* C4H10F4SiS2 (P21/c): r2SCAN+D3(BJ) average volume per atom 9.8 Å^3/atom
* Ge3Mg2 (C2/m): HSE06 average volume per atom 19.4 Å^3/atom
* B2CdO4 (I4/m): LDA average volume per atom 9.5 Å^3/atom
* NiRu7 (Fm-3m): LDA average volume per atom 12.9 Å^3/atom
* ordered Al0.5Ga0.5Te (P4/nmm), (001) plane strained biaxially by -0.5%: HSE06 average volume per atom 24.6 Å^3/atom
* F3In2N3Sc2 (C2): r2SCAN average volume per atom 13.6 Å^3/atom
* Al2CuO4 (P-42m): MS-PBEl average volume per atom 12.0 Å^3/atom [measured: Al2CuO4 (Fd-3m): volume 9.33 Å³/atom (diffraction)]
* hexagonal CW: r2SCAN+SOC average volume per atom 10.4 Å^3/atom [measured: volume 10.38 Å³/atom (diffraction)]
* BaGe2 (I4/mmm): MACE-MPA-0 (machine-learned potential) average volume per atom 26.3 Å^3/atom [measured: BaGe2 (I41/amd): volume 27.93 Å³/atom (diffraction)]
* GdNbO4 (C2/c), [010] axis strained uniaxially by -1%: r2SCAN average volume per atom 12.6 Å^3/atom
* ordered Mg0.5Cd0.5Se0.75Te0.25 (C2): r2SCAN average volume per atom 29.1 Å^3/atom
* ordered LuTe0.5S0.5 (R3m): r2SCAN average volume per atom 23.0 Å^3/atom
* CsMgP (P4/nmm): r2SCAN average volume per atom 29.3 Å^3/atom
* CoPdS2 (P-6m2): r2SCAN+rVV10 average volume per atom 15.2 Å^3/atom
* Al6MnSr (P4/mmm): MACE-MPA-0 (machine-learned potential) average volume per atom 20.0 Å^3/atom
* Ag3Pd2Rh (P4/mmm): r2SCAN-L average volume per atom 16.2 Å^3/atom
* BiLaNi (P63/mmc): PBEsol average volume per atom 24.1 Å^3/atom
* RbKAuBr4 (Pmmm): LDA average volume per atom 31.5 Å^3/atom
* V2Se5 (Pmmn): HSE06+D3(BJ) average volume per atom 26.7 Å^3/atom
* Pt2Si4Zr3 (C2/m), (010) plane strained biaxially by +1.5%: PET-OMat-S (machine-learned potential) average volume per atom 17.1 Å^3/atom
* Mn7Pt (P4/mmm): SevenNet-0 (machine-learned potential) (remark: not the ground state) average volume per atom 11.3 Å^3/atom
* SSe7Sn3Ta (P3m1): HSE06+D3(BJ) average volume per atom 23.1 Å^3/atom
* Ca3O6Ru (C2/m): r2SCAN average volume per atom 13.0 Å^3/atom
* O6SnSr2Ti (Pmm2): rigid-ion Morse (force field) (remark: doubtful) average volume per atom 12.8 Å^3/atom
* CoPd2Zn (P4mm): PBEsol average volume per atom 13.2 Å^3/atom
* WRu2Co (Pmm2): HSE06 average volume per atom 13.0 Å^3/atom
* Co2CuFeGe8La4 (Cm): HSE06 average volume per atom 19.3 Å^3/atom
* Ag4Al3GaTe8 (Cm), -1.5% uniaxial strain along [001]: r2SCAN average volume per atom 30.9 Å^3/atom
* Ga5InP4Sb2 (P3m1): PBEsol+D3 average volume per atom 23.5 Å^3/atom
* Cd4Mg6TeS3Se6 (Pm): MACE-MPA-0 (machine-learned potential) average volume per atom 27.8 Å^3/atom
* stillwellite-type SrBPO5 (P3221): PBEsol average volume per atom 11.6 Å^3/atom [measured: volume 11.54 Å³/atom (diffraction)]
* CaCu2LaSi4 (Amm2): HSE12 average volume per atom 18.2 Å^3/atom